Simulation summary

Q: What does DFT-r2SCAN give for Mn12In4B3 in Im-3m?
A: The D_calc is 6.82 g/cm3, the decomposition energy (negative if stable) is 64 meV per atom, the E_coh is 3.63 eV/atom and the DOS at the Fermi level is 0.49 per eV per atom.

Q: What does DFT-r2SCAN give for thallium gallium diselenide in I4/mcm?
A: The computed E_gap is 0.00 eV.
In the lab, TlGaSe2 (C2/c) shows a band gap of 1.93 eV.

Q: What does r2SCAN+D4 give for molybdenum ditelluride in P21/m?
A: The volume per atom is 26.3 Å³ per atom.
Experiment gives MoTe2 (P63/mmc) a volume of 24.96 Å³/atom (diffraction).

Q: What does a learned potential, on a structure that the potential relaxed and DFT didn't give for Ti2W7N10 in P4/mmm?
A: The volume after relaxation with a machine-learning interatomic potential instead of DFT is 10.93 Å³ per atom, the MLIP formation energy (MLIP-relaxed structure, no DFT relaxation) is -0.591 eV/atom and the MLIP energy above competing phases (MLIP-relaxed structure, no DFT relaxation) is 71 meV per atom.

Task: estimate the r2SCANh result for TlCuMg23Cd7S32 in Cm.
Answer: volume per atom 23.2 Å³ per atom

Q: What does DFT-r2SCAN give for CaIn2I4 in Pnma?
A: The magnetization M is 0.00 μB per atom.

Task: estimate the r2SCAN+rVV10, without spin-orbit coupling, averaged at 300 K, over all directions result for weberite-type Gd3NbO7 in Cmcm.
Answer: ⟨m_h*⟩ 2.10 m₀

Q: What does DFT-r2SCAN give for TaPd7Al12 in P3m1 (nonmagnetic calculation)?
A: The volume per atom is 16.4 Å³ per atom.

Q: What does r2SCAN+D4 give for YbSbSe3 in P21/c?
A: The D_calc is 7.21 g/cm3 and the DOS at the Fermi level is 1.056 per eV per atom.

Task: estimate the DFT-r2SCAN result for the (103) surface of Ni2Pd4Cu3In3 in P4/mmm.
Answer: surface energy 1.27 J/m^2

Q: What does DFT-HSE06 give for In2VO4(AsO4) in Pmmn?
A: The computed E_gap is 4.06 eV.

Q: What does r2SCAN+rVV10 give for K2Cd2AsI3 in P-4m2?
A: The bulk modulus K is 22 GPa.